Computed values

[DFT-r2SCAN] BaAuSn3 in I4mm, -3% biaxial strain parallel to (001): a = 4.907 Å, unit-cell parameter c = 11.51 Å, D_calc = 8.272 g/cc, average nearest-neighbour interatomic distance = 2.935 Å, shortest Ba–neighbor distance in the first coordination shell = 3.659 Å, distance from Ba to its farthest first-shell neighbor = 4.593 Å [experimental value: unstrained BaAuSn3 (I4mm): a = 4.997, c = 11.111 Å (293 K, diffraction)]